Simulation summary

With r²SCAN, we obtain for tetragonal Zr4Te3Se (I4mm) an average volume per atom of 25.5 Å³ per atom. With rVV10, we obtain for tetragonal SrNb2Si2C (P4/mmm) an average volume per atom of 18.5 Å³ per atom. With PET-OMat-S (machine-learned potential), we obtain for Ga3AlN4 (R3m) (-1.6% uniaxial strain along [11-20]) an average volume per atom of 11.4 Å³ per atom. With HSE12, we obtain for CaCuPtSi2 (I-4m2) an average volume per atom of 16.8 Å³ per atom. Calculations on trigonal Ba3PbTa2O9 (P-3m1) with OFR2 yield an average volume per atom of 15.7 Å³ per atom. Calculations on Cd2SiGeP2Bi2 (C2) with BEEF-vdW yield an average volume per atom of 28.8 Å³ per atom. With rigid-ion Morse (force field), we obtain for hexagonal BaAl2O4 (P6_322) (uniaxial [1-100] strain of -1.5%) an average volume per atom of 14.7 Å³ per atom. Experiment gives unstrained BaAl2O4 (P6322) a volume of 14.82 Å³/atom (diffraction). With r²SCAN, we obtain for Cu2GeS3 (Cmc21) an average volume per atom of 18.3 Å³ per atom. Calculations on monoclinic Fe5Ga (C2/m) (uniaxial [010] strain of +0.8%) with r²SCAN yield an average volume per atom of 12.0 Å³ per atom. Calculations on monoclinic Ca2HfZrSb3P (Pm) with PET-MAD-S 1.6 (machine-learned potential) yield an average volume per atom of 26.2 Å³ per atom. Calculations on L12 TaRh3 (Pm-3m) (uniaxial [001] strain of +1.2%) with PBEsol yield an average volume per atom of 14.3 Å³ per atom. As measured, unstrained TaRh3 (Pm-3m) has a volume of 14.38 Å³/atom (diffraction). Calculations on orthorhombic YTeO (Cmce) with SevenNet-l3i5 (machine-learned potential) yield an average volume per atom of 21.2 Å³ per atom. With MACE-MPA-0 (machine-learned potential), we obtain for monoclinic La6N4SO (C2/m) an average volume per atom of 19.4 Å³ per atom. Calculations on tetragonal NaAg4Br5 (I4/mmm) with GFN1-xTB (tight binding) yield an average volume per atom of 24.9 Å³ per atom. With PBEsol, we obtain for cristobalite-type AlPO4 (I-4) (uniaxial [100] strain of +2.25%) an average volume per atom of 16.2 Å³ per atom. In experiments on unstrained AlPO4 (P3121), the volume is 12.89 Å³/atom (diffraction). Calculations on orthorhombic AlPt (Pmma) with PBEsol yield an average volume per atom of 14.3 Å³ per atom. With PET-OMat-S (machine-learned potential), we obtain for orthorhombic Be3ZnSe4 (Amm2) an average volume per atom of 18.9 Å³ per atom. Calculations on D022 HfAl3 with PET-OMat-S (machine-learned potential) yield an average volume per atom of 17.3 Å³ per atom. Calculations on NaO8 (F222) with HSE06 (remark: doubtful: it relaxed to a cell whose proportions differ from the given one's by over 8%) yield an average volume per atom of 13.0 Å³ per atom. With optB88-vdW, we obtain for tetragonal CaMgTe2 (P4/mmm) an average volume per atom of 30.1 Å³ per atom. With r²SCAN, we obtain for orthorhombic LaYO3 (Pnma) an average volume per atom of 15.3 Å³ per atom. Calculations on hexagonal Sr2Ga3Al (P-6m2) with PBEsol yield an average volume per atom of 25.5 Å³ per atom. With PBEsol, we obtain for cubic NiSiP (F-43m) an average volume per atom of 13.5 Å³ per atom. Calculations on cubic MgCdCu2 (Fm-3m) with HISS+SOC yield an average volume per atom of 15.8 Å³ per atom.